First-principles data

Within PBE+U, Ag₆Cr₂MnF₁₈ (No. 164) is found to have a heat of formation of -2.05 eV per atom.

Within DFT (PBEsol), SnVGe₂ (No. 115) is found to have a heat of formation of 0.56 eV per atom.

Cu₂ZnPbS₄ (No. 31) was studied in r2SCAN meta-GGA, where its heat of formation equals -0.47 eV per atom.

Mg₂CdZnO₄ (No. 166) was studied in DFT (PBEsol), where its heat of formation equals -1.99 eV per atom.

Ag₂TaNbO₆ (No. 148) was studied in MACE-MPA-0 (machine-learned potential), where its heat of formation equals -2.04 eV per atom.

NaLaTiNbO6 (F-43m) was studied in DFT (PBEsol), where its heat of formation equals -2.96 eV per atom.

Within SevenNet-0 (machine-learned potential), Hf₄CN₂ (No. 139) is found to have a heat of formation of -1.36 eV per atom.

SrMn2As2O8 (R-3) was studied in PBE+U, where its heat of formation equals -2.17 eV per atom.

stannite-type copper zinc tin sulphide was studied in revPBE+D3(BJ), where its heat of formation equals -0.52 eV per atom. In experiments on Cu2ZnSnS4 (I-4), the formation enthalpy is -467.6 kJ/mol.

Within TPSS, cubic lead(II) titanate (remark: doubtful: it includes the strain energy of another functional's geometry) is found to have a heat of formation of -2.36 eV per atom. When PbTiO3 (tetragonal, P4mm) is measured, the formation enthalpy is -1145.2 kJ/mol (298 K).

Ni₈Ge₅Si₃ (No. 6) was studied in DFT (PBEsol) (remark: doubtful: it includes the strain energy of another functional's geometry), where its heat of formation equals -0.44 eV per atom.

Within AM05, La2ScAlO6 (P4/mmm) (remark: doubtful: it includes the strain energy of another functional's geometry) is found to have a heat of formation of -3.26 eV per atom.

Within PBE+D3(BJ), Si₄CGe₃ (No. 38) (remark: doubtful: it includes the strain energy of another functional's geometry) is found to have a heat of formation of 0.25 eV per atom.

TiPdGe₂ (No. 31) was studied in DFT (PBEsol), where its heat of formation equals -0.45 eV per atom.

Within DFT (PBE), GaAl₅N₆ (No. 156) (remark: doubtful: it includes the strain energy of another functional's geometry) is found to have a heat of formation of -1.17 eV per atom.

Within PBE+D3(BJ), AlNbBi2Cl2 (P2/m) is found to have a heat of formation of -0.33 eV per atom.